hexagonal TiB$_{2}$, under biaxial strain of +1% in the (0001) plane
functional: GGA-PBE
strain energy E$_{s}$: 3.440 meV per atom
mean in-plane stress (negative in compression): 6.444 GPa

TiRu$_{3}$ (I4/mmm, no. 139), at the lattice parameters of TiAl$_{3}$
functional: PBE+SOC
calculated band gap E$_{g}$: 0.00 eV

antifluorite Na$_{2}$Se, (111) plane strained biaxially by +1%, remaining dimensions unchanged
functional: PBE+D3(BJ)
calculated band gap E$_{g}$: 2.12 eV

Ga-I, +0.5% axial strain in the [100] direction
functional: GGA-PBEsol
remark: doubtful: the k-mesh, or the interpolation on it, may be too coarse
strain energy E$_{s}$: 0.027 meV per atom
stress along the uniaxial loading direction (positive for tension): 0.263 GPa

CdZn$_{2}$S$_{2}$Te (P3m1, no. 156)
functional: GGA-PBE
remark: doubtful: the gap is so narrow that the bands may be inverted
m$_{e}$*: 0.09 m₀

ScInN2 (P4/nmm)
functional: GGA-PBEsol
single-crystal elastic constant C13: 130.9 GPa
single-crystal elastic constant C33: 316.9 GPa
single-crystal elastic constant C44: 135.8 GPa
Poisson's ratio (Hill): 0.240
longitudinal wave velocity of the polycrystalline aggregate: 7.373 km/s
polycrystalline shear wave velocity: 4.313 km/s

SnGeO$_{4}$ (I4$_{1}$/a, no. 88)
functional: PET-OMAD-S (machine-learned potential)
bulk modulus: 188 GPa

cubic ReO$_{3}$
functional: rev-vdW-DF2
V/N: 13.6 Å^3/atom
experiment: volume = 13.02 Å³/atom (diffraction)

TiO2 (Pnma)
functional: r2SCAN meta-GGA
ΔE vs. anatase: 75.08 meV per atom

α-NiS
functional: vdW-DF2
DOS near E$_{F}$ (about ±0.2 eV): 0.772 states/eV per atom
average electron speed at the Fermi level: 2.904 10⁵ m/s

HfTi (P4/mmm, no. 123)
functional: PET-OMAD-S (machine-learned potential)
arithmetic mean of the Voigt and Reuss shear moduli: 27.26 GPa
E$_{VRH}$: 74.38 GPa
mixing energy relative to Hf and Ti in the Fm$\bar{3}$m structure: 18.51 meV per atom
Poisson's ratio (Hill): 0.364
longitudinal wave velocity of the polycrystalline aggregate: 3.606 km/s
polycrystalline shear wave velocity: 1.666 km/s

AlB2-type ScB$_{2}$, under an applied pressure of 20 GPa
functional: PET-OMAD-S (machine-learned potential)
bulk modulus: 258 GPa
experiment: ScB2 (P6/mmm): bulk modulus = 196 GPa (powder, high-pressure X-ray diffraction)

MgZn$_{2}$SSe$_{2}$ (I$\bar{4}$m2, no. 119)
functional: GGA-PBE
lowest q = 0 optical phonon frequency ν$_{opt}$ (minus sign if imaginary): 65.42 cm-1

MgCu2 (P6/mmm)
functional: GGA-PBEsol
Θ$_{D}$ (elastic): 361.1 K
experiment: MgCu2 (C15, Fd-3m): Debye temperature = 336 K (from elastic constants)

LaNbSe$_{4}$ (C2/c, no. 15)
functional: SevenNet-0 (machine-learned potential)
lowest q = 0 optical phonon frequency ν$_{opt}$ (minus sign if imaginary): 41.68 cm-1

ceria (CeO$_{2}$), under biaxial strain of +2.25% in the (001) plane
functional: mBJ
remark: doubtful
m$_{e}$*: 4.53 m₀